W2MoSi6 (space group C222), -1.5% uniaxial strain along [100]
functional: PBEsol
V/N: 13 Å^3/atom

Nb<sub>2</sub>Si<sub>4</sub>TiV (space group Pmm2, No. 25), +1.2% uniaxial strain along [100]
functional: PBEsol
V/N: 15 Å^3/atom

O<sub>2</sub>WZr (space group P-6, No. 174), at 2 GPa
functional: PBE
V/N: 12 Å^3/atom

CoLiOSe (space group R3m, No. 160), at 6 GPa
functional: PET-OMat-S (machine-learned potential)
V/N: 12 Å^3/atom

CaPb<sub>2</sub>Ti<sub>2</sub> (space group P4/nmm, No. 129), at 8 GPa
functional: PET-OMAD-S (machine-learned potential)
V/N: 23 Å^3/atom

Cl<sub>3</sub>Cs<sub>2</sub>I<sub>3</sub>Si (space group R3m, No. 160)
functional: PBEsol
V/N: 37 Å^3/atom

magnesium metavanadate (space group C2/m, No. 12), at 8 GPa
functional: vdW-DF
V/N: 11 Å^3/atom
measured: MgV2O6 (C2/m) at ambient pressure: volume = 11.28 Å³/atom (diffraction)

GeO<sub>8</sub>Sn<sub>3</sub> (space group Pmmm, No. 47)
functional: rigid-ion Morse (force field)
V/N: 11 Å^3/atom

GeSn2N4 (space group P21/m)
functional: PET-OMat-S (machine-learned potential)
V/N: 16 Å^3/atom

rock-salt sodium bromide
functional: PBEsol
V/N: 26 Å^3/atom
measured: volume = 26.64 Å³/atom (diffraction)

CdMgTe<sub>4</sub>Zn<sub>2</sub> (space group P-4m2, No. 115)
functional: PBE+D3
V/N: 31 Å^3/atom

N<sub>4</sub>Nb<sub>3</sub>V (space group R-3m, No. 166), at 10 GPa
functional: PET-OMat-S (machine-learned potential)
V/N: 10 Å^3/atom

calcium magnesium metasilicate diopside, +2% biaxial strain in the (001) plane
functional: rigid-ion Morse (force field)
V/N: 12 Å^3/atom
measured: unstrained CaMgSi2O6 (C2/c): volume = 10.98 Å³/atom (diffraction)

MoSe<sub>4</sub>Ti (space group P-3m1, No. 164)
functional: optB88-vdW
V/N: 22 Å^3/atom

CO<sub>6</sub>Si<sub>2</sub> (space group C2, No. 5)
functional: LDA
V/N: 10 Å^3/atom

GeO<sub>4</sub>Sn (space group P2/c, No. 13), +1% biaxial strain in the (001) plane
functional: WC
V/N: 11 Å^3/atom

H<sub>6</sub>MgTl<sub>2</sub>Zn (space group Fm-3m, No. 225)
functional: PBE
V/N: 13 Å^3/atom

TiS (space group P63/mmc)
functional: LDA
V/N: 14 Å^3/atom
measured: volume = 15.18 Å³/atom (diffraction)

lithia (space group Pn-3m, No. 224)
functional: LDA+U
V/N: 11 Å^3/atom
measured: Li2O (Fm-3m): volume = 8.18 Å³/atom (diffraction)

OSSn (space group P2<sub>1</sub>3, No. 198), +3% uniaxial strain along [110]
functional: PBE
V/N: 16 Å^3/atom

SnGeC2 (space group Cm), +0.5% biaxial strain in the (001) plane
functional: r2SCAN
V/N: 14 Å^3/atom

Pb<sub>7</sub>S<sub>4</sub>Se<sub>3</sub> (space group R-3m, No. 166)
functional: SevenNet-0 (machine-learned potential)
V/N: 28 Å^3/atom

C (space group Fd-3m)
functional: PBE
V/N: 6 Å^3/atom
measured: volume = 5.67 Å³/atom (293 K, diffraction)

CoNi<sub>2</sub>Ru<sub>2</sub>Si<sub>10</sub> (space group R3m, No. 160), at 8 GPa
functional: PBEsol
V/N: 13 Å^3/atom

Ga<sub>2</sub>La (space group P6/mmm, No. 191)
functional: PBEsol
V/N: 23 Å^3/atom
measured: volume = 23.72 Å³/atom (293 K, diffraction)

wurtzite gallium(III) nitride
functional: LDA
V/N: 11 Å^3/atom
measured: volume = 11.52 Å³/atom (diffraction)

Co<sub>6</sub>Ga<sub>2</sub>Mn<sub>3</sub>Si (space group P-3m1, No. 164)
functional: MACE-MPA-0 (machine-learned potential)
V/N: 12 Å^3/atom

CoPt<sub>2</sub>Si<sub>6</sub> (space group I4/mmm, No. 139)
functional: SevenNet-l3i5 (machine-learned potential)
V/N: 15 Å^3/atom

palladium monosilicide (space group Pm-3m, No. 221), at 1.5 GPa
functional: PBEsol
V/N: 14 Å^3/atom
measured: PdSi (Pnma) at ambient pressure: volume = 14.65 Å³/atom (diffraction)

gray antimony (Sb), at 1.5 GPa
functional: PBEsol
V/N: 29 Å^3/atom
measured: Sb (R-3m) at ambient pressure: volume = 29.96 Å³/atom (4 K, diffraction)

Ba<sub>2</sub>O<sub>6</sub>PbSn (space group Fm-3m, No. 225)
functional: PBEsol
V/N: 15 Å^3/atom

Ge<sub>2</sub>O<sub>8</sub>SiZr (space group Pmmm, No. 47)
functional: rigid-ion Morse (force field)
V/N: 10 Å^3/atom